Computed values

CoAl<sub>2</sub>O<sub>4</sub> in P3m1; DFT-HSE06; maximum absolute local magnetic moment on Co (atomic-sphere integration) 2.57 μ_B [measured: CoAl2O4 (spinel, Fd-3m): ordered moment 2.4 μB (powder, for Co, 1.6 K, zero-field 59Co NMR with measured hyperfine coupling)]
Ba<sub>2</sub>MgPd<sub>2</sub>Al in Ibam; r²SCAN+rVV10; atomic volume 27.6 A^3/atom
cubic PbTiO3 in Pm-3m; DFT-r2SCAN; density of states effective mass for electrons 5.9 m_0; effective DOS N<sub>c</sub> (T = 300 K) 3.6e+20 cm⁻³; ΔE to next CB 0.00 eV; hole effective mass 0.49 m_0; valence-band density-of-states effective mass 1.1 m_0; VB effective density of states at 300 K 3e+19 cm⁻³
Li<sub>8</sub>Zn<sub>2</sub>Ge<sub>3</sub> in R-3c; DFT-r2SCAN; bulk elastic modulus 41 GPa
CsPH in P1; r²SCAN+rVV10; atomic volume 31.3 A^3/atom
AgZnCl<sub>3</sub> in C2/c; r²SCAN+SOC; spin splitting ΔE<sub>VB</sub> 0.00 meV; VB spin-splitting coefficient α 0.00 eV Å; conduction-band spin splitting 0.00 meV; spin-splitting coefficient α<sub>CB</sub> 0.00 eV Å
YPd4Au3 in Pmma; DFT-r2SCAN; atomic volume 17.1 A^3/atom
Pt6Ge2Si in P-62m; DFT-r2SCAN; average QTAIM charge of Pt -0.47 e; average QTAIM charge of Ge 0.74 e; average QTAIM charge of Si 1.35 e
Ta<sub>4</sub>Ru in I4/m, recoil-free γ-ray resonance absorption by ruthenium-99; DFT-r2SCAN; δ<sub>IS</sub> (Ru, rel. to Ru metal) 0.00 mm/s; eQV_zz(Ru) 0.44 mm/s; electric field gradient V<sub>zz</sub> at Ru 5.69 ×10²¹ V/m²; asymmetry parameter of the electric field gradient at Ru 0.00
NiVF<sub>6</sub> in P-1; r²SCAN+U; single-crystal elastic constant C11 65.9 GPa; single-crystal elastic constant C12 -12.4 GPa; single-crystal elastic constant C13 27.6 GPa; single-crystal elastic constant C22 66.2 GPa; single-crystal elastic constant C23 29.0 GPa; single-crystal elastic constant C33 106 GPa
V5NiIr4 in P4/mmm; DFT-r2SCAN; bulk modulus 248 GPa
BeNiGe<sub>2</sub>O<sub>6</sub> in C2/c; r²SCAN+U; total magnetic moment per atom 0.00 Bohr magnetons per atom
BiSbTe in Pnma; r²SCAN+rVV10; Bi 6s orbital occupancy per atom 1.9; centre of gravity of the occupied Bi 6s states with respect to the Fermi energy -11.15 eV; Bi 6p orbital occupancy per atom 2.7; Sb 5s orbital occupancy per atom 1.8; centre of gravity of the occupied Sb 5s states with respect to the Fermi energy -8.95 eV; Sb 5p orbital occupancy per atom 3.2
PbMnCr2O8 in C2/m; r²SCAN+U; electron effective mass at 3° from the c axis 1.8 m_0; electron effective mass along the b axis 1.8 m_0; m<sub>e</sub>* (3° from a*) 2.4 m_0
V<sub>6</sub>Cr<sub>2</sub>Al in C2/m; DFT-r2SCAN; single-crystal elastic constant C11 216 GPa; single-crystal elastic constant C12 111 GPa; single-crystal elastic constant C13 83.3 GPa; single-crystal elastic constant C22 221 GPa; single-crystal elastic constant C23 73.5 GPa; single-crystal elastic constant C33 185 GPa
Sc<sub>2</sub>PaMoO<sub>8</sub> in Cmmm; DFT-r2SCAN; total magnetic moment per atom 0.00 Bohr magnetons per atom
PbSnH<sub>2</sub>Cl<sub>8</sub> in C2/m; DFT-HSE06; theoretical smallest direct band-gap energy E<sub>g</sub>,dir 4.08 eV; bandgap calculated with spin–orbit coupling (SOC) 3.92 eV; theoretical minimum direct band gap with spin-orbit coupling 4.04 eV
Mg<sub>3</sub>Ni<sub>3</sub>MnO<sub>8</sub> in R-3m; r²SCAN+U; energy above the convex hull 7 meV atom⁻¹; volumetric mass density 4.92 g/cm³
RbCoF<sub>3</sub> in Cmcm; r²SCAN+U; Rb 4p orbital occupancy per atom 6.0; band center ε_4p − E<sub>VBM</sub> of occupied Rb states -8.86 eV; Co 3d orbital occupancy per atom 7.1; band center ε_3d − E<sub>VBM</sub> of occupied Co states -2.23 eV; F 2p orbital occupancy per atom 5.8; band center ε_2p − E<sub>VBM</sub> of occupied F states -3.62 eV
Ca3Al in Cmcm; DFT-r2SCAN; Drude plasma energy ħΩ_p 3.12 eV; v<sub>F</sub>,rms 5.11 ×10⁵ m/s; ρλ 28.0 ×10⁻¹⁶ Ω m²; smallest principal plasma frequency 1.94 eV; ω<sub>p</sub>,max 4.02 eV; ρ<sub>0λ</sub> along the best axis 19.0 ×10⁻¹⁶ Ω m²
Pd6Au5Te in Immm; DFT-r2SCAN; reflectivity for light of wavelength 450 nm 51 %; reflectivity for light of wavelength 550 nm 57 %; reflectivity for light of wavelength 633 nm 60 %; reflectivity for light of wavelength 650 nm 61 %
PbY<sub>2</sub>I<sub>2</sub> in P-3m1; r²SCAN+rVV10 shifted to the HSE06 gap; theoretical optical absorption onset relative to E<sub>g</sub> 0.60 eV; optical absorption edge at 10 μm⁻¹ (direct transitions only) 1.00 eV; direct absorption coefficient at 589 nm 18 per μm; theoretical maximum power conversion efficiency of a 0.5 μm thick solar cell from direct absorption 4.3 %
La<sub>6</sub>Rh<sub>3</sub>Zn in P2<sub>1</sub>/m; DFT-r2SCAN; average QTAIM charge of La 1.16 e; average QTAIM charge of Rh -1.86 e; average QTAIM charge of Zn -1.37 e
Sc<sub>6</sub>Si<sub>5</sub> in Ibam; DFT-r2SCAN; electronic density of states at the Fermi level N(E<sub>F</sub>) 0.51 per eV per atom